Calculated properties

rVV10 gives a two-dimensional (2D) nanosheet of Hf<sub>3</sub>SeTe<sub>7</sub>Zr in Cm (1-layer-thick film) a work function of 4.84 eV.

r2SCAN+rVV10 predicts that the (100) surface of InAu2Sb in Pmmn (8.8 Å film) has a work function of 4.53 eV.

r2SCAN gives the (010) surface of MnP-type IrSi in Pnma (9.7 Å film) a work function of 4.91 eV. Measurements on IrSi (Pnma) find a work function of 5.08 eV (photoemission in UHV).

optB88-vdW predicts that the (100) facet of GaPt<sub>2</sub>Sc<sub>2</sub> in Immm (6.3 Å slab) has a work function of 4.29 eV.

r2SCAN gives the (0001) surface of Pt2Te in P63/mmc (4.3 Å film) a work function of 4.97 eV.

r2SCAN gives the (11-20) surface of Mo2AlC in R3m (7.5 Å film) a work function of 3.96 eV.

HISS predicts that the (110) surface of MgRuNiGa in F-43m (8.4 Å film) has a work function of 4.14 eV.

r2SCAN gives a (101) slab of HfSiTi (slab thickness of about 10 Å, indexed in the ordered cell, Ti atoms nearest the surface replaced with Ta) a work function of 3.45 eV.

r2SCAN predicts that the (010) facet of P<sub>2</sub>Zn in Pna2<sub>1</sub> (10.2 Å slab) has a work function of 4.80 eV.

PBEsol gives the (110) surface of TiRuRhAl in F-43m (6.4 Å film) a work function of 4.57 eV.

r2SCAN predicts that the (110) facet of HfMo<sub>4</sub>Ta<sub>5</sub> in P4/mmm (9.1 Å slab) has a work function of 4.59 eV.

r2SCAN+SOC gives the (010) facet of PSc<sub>3</sub>Te in P2<sub>1</sub>/m (7.8 Å slab) a work function of 3.42 eV.

HSE06 predicts that a (110) film of RuCuZn2 (about 8 Å thick, with Ni for the outermost Cu) has a work function of 4.53 eV.

HISS gives the (100) facet of Ni<sub>5</sub>Ru<sub>4</sub>V<sub>4</sub> in I4/m (9.2 Å slab) a work function of 4.27 eV.

r2SCAN predicts that the (001) facet of C<sub>2</sub>FeY<sub>2</sub> in C2/m (11.3 Å slab) (remark: doubtful) has a work function of 2.26 eV.

HSE06 gives a (001) slab of Ga<sub>2</sub>Ge<sub>4</sub>La<sub>3</sub> (slab thickness of about 8 Å, indexed in the ordered cell, Ga atoms nearest the surface replaced with In) a work function of 4.21 eV.

PBEsol predicts that the (100) facet of K<sub>2</sub>O<sub>4</sub>OsRb in I-4m2 (12.7 Å slab) has a work function of 3.30 eV.

HSE06 predicts that a (100) film of MgAg2Cu (about 10 Å thick ({110} on the underlying tetragonal axes), with Pd for the outermost Ag) (remark: doubtful: the k-mesh, or the interpolation on it, may be too coarse) has a work function of 3.98 eV.

r2SCAN predicts that Bi on the Sn site (site 1 of 2) in a sheet of Se<sub>4</sub>Sn<sub>3</sub> (site fraction 1/12) (remark: doubtful: the cells may differ in a second way, such as a distortion that only some of them made, so their differences needn't come from the stated change) has a work function of 5.20 eV.

r2SCAN gives the (010) surface of CaY5Se6 in C2/m (6.0 Å film) a work function of 2.73 eV.

r2SCAN+SOC predicts that the (110) facet of Mo<sub>3</sub>Ti in Fm-3m (8.8 Å slab) has a work function of 4.48 eV.

HSE06 predicts that the (100) facet of HfMoN<sub>6</sub>Ti<sub>4</sub> in C2/m (9.1 Å slab) has a work function of 3.38 eV.

BEEF-vdW gives the (101) facet of Mg<sub>5</sub>NiPd<sub>4</sub> in P4/mmm (11.8 Å slab) (remark: doubtful) a work function of 3.96 eV.

PBEsol predicts that the (110) facet of OSiTi<sub>3</sub> in Cmcm (9.0 Å slab) has a work function of 3.68 eV.